r2SCAN+rVV10 predicts that the (010) surface of Nb4CN (P21/m) (7.8 Å film) (remark: doubtful: it includes the strain energy of another functional's geometry) has a surface energy of 3.3 J m⁻².
HSEsol gives Ba2H3NO6 (No. 189) a theoretical energy gap of 4.2 eV.
vdW-DF gives the Ga3Pd7 (0 1 0) surface (No. 12) (6.2 Å thick) an electron work function of 4.6 eV.
LDA gives a bismuth-on-tellurium substitution (Bi_Te) in Mo2S2SeTe (No. 156) (1/4 substitution) (remark: doubtful: it includes the strain energy of another functional's geometry) a substitution energy of 1.2 eV.
PBEsol gives the Nb2O5 (0 1 0) surface (No. 59) (19.3 Å thick) an average nearest-neighbour interatomic distance of 1.844 Å, a slab thickness between the outermost nuclei of 17.34 Å and a shortest interatomic distance of 1.760 Å.
PBEsol gives the ordered In0.4Ga0.6As (11-20) surface (No. 160) (8.2 Å thick) a surface energy of 0.6 J m⁻².
PBEsol gives an antimony-on-germanium substitution (Sb_Ge) (site 1 of 3) in C3Ge3Si5Sn (No. 1) (1/6 substitution) a N(E) within ~0.4 eV of EF of 0.144 states/eV per atom.
PBEsol gives Fe substituting for Si (site 1 of 2) in HfSiO4 (P21) (1 in 4) a lattice parameter along the a axis of 8.221 Å, a cell parameter along the b axis of 8.117 Å, a cell length c of 7.768 Å, a mean dopant–neighbour distance over the 4 closest atoms of 1.764 Å and a change in cell volume per atom of 3.744 %.
PBEsol predicts that FeCo2Ni2 (C2/m) has a formation energy per atom of 0.0 eV atom⁻¹.
HSE06 gives the Pb2Se3Sn (11-20) surface (No. 164) (6.4 Å thick) a theoretical energy gap of 0.0 eV. In the lab, Pb2Se3Sn (alloy, Fm-3m) shows a band gap of 0.1 eV (film, doped, 2 K, infrared Landau-level magneto-spectroscopy).
PBE0@PBE gives the ordered Ga0.25Al0.75N (1 0 0) surface (No. 31) (7.8 Å thick) a theoretical smallest valence-to-conduction band gap at the same k-point of 4.463 eV. Measurements on Ga0.25Al0.75N (alloy, P63mc) find a band gap of 5.2 eV (film, doped, 295 K, photoluminescence).
PBEsol gives Ni2Si (No. 69) a lattice parameter along the a axis of 3.909 Å, a cell parameter along the b axis of 3.906 Å, a cell length c of 8.323 Å, a density of 7.602 g/cm3, an average nearest-neighbour interatomic distance of 2.330 Å and an average distance d_avg from Ni to the 14 nearest atoms of 2.569 Å. Experiment gives Ni2Si (orthorhombic, Pnma) a density of 7.4 g/cm³ (298 K).
MACE-MPA-0 (machine-learned potential) gives a neutral Sn-on-Ti antisite in TiSnS3Se (P3m1) (24-atom cell, from the pure elements) (remark: doubtful: it includes the strain energy of another functional's geometry) an E_f of 2.7 eV.
PBEsol gives a neutral boron vacancy defect (Vac_B) (site 3 of 4) in B8CrW (No. 12) (calculated in a cell of 30 atoms) a N(E) within ~0.4 eV of EF of 0.253 states/eV per atom.
PET-OMAD-S+D3(BJ) (machine-learned potential) predicts that WMo2S3Se3 (Cm) has an arithmetic mean of the Voigt and Reuss shear moduli of 47.72 GPa, a polycrystalline Young's modulus (Hill) of 117.7 GPa and a ν (Hill average) of 0.233.
PBE gives a neutral P vacancy (site 1 of 3) in InGaPAs (P1) (24-atom cell) a mean outward NN displacement Δr around the defect of -0.151 Å and a largest displacement of a host atom of 0.420 Å.
PET-OMat-S (machine-learned potential) predicts that ordered InSe0.75S0.25 (No. 221) has a formation energy per atom of -0.4 eV atom⁻¹.
r2SCAN gives GeRu (No. 221) a lattice parameter along the a axis of 3.012 Å, a density of 10.55 g/cm3, an average nearest-neighbour interatomic distance of 2.609 Å and a shortest interatomic distance of 2.609 Å.
HSE06 gives KAlTi2O6 (Amm2) a theoretical energy gap of 4.6 eV.
PBE+D3(BJ) gives a 2D sheet of Hf2S4Se2Zr (No. 12) (1L) a formation energy per atom of -1.5 eV atom⁻¹.
B3LYP predicts that a neutral aluminum vacancy defect (Vac_Al) in Al2LaO6Y (No. 155) (calculated in a cell of 40 atoms) has a theoretical largest spacing between adjacent energy levels near the Fermi level of 5.227 eV, a theoretical gap between the highest occupied and lowest unoccupied levels of 1.324 eV, a total magnetic moment per cell of 3 μ_B and a largest atomic spin magnetic moment of 0.505 μ_B.
PBE gives Al5N6Y (No. 10) a formation energy per atom of -1.1 eV atom⁻¹.
r2SCAN gives a neutral yttrium vacancy defect (Vac_Y) in InN5Sc2Y2 (No. 12) (calculated in a cell of 30 atoms) (remark: doubtful: the moment doesn't fit the electron count, so bands are partly filled on this k-mesh) a total magnetic moment per cell of 2.491 μ_B and a largest atomic spin magnetic moment of 0.264 μ_B.
PBEsol gives a selenium-on-chlorine substitution (Se_Cl) in vacancy-ordered double perovskite Cl6PtRb2 (16.7% Se substitution) a mean nearest-neighbor distance dNN of the dopant site of 2.414 Å and a change in cell volume per atom of 0.320 %.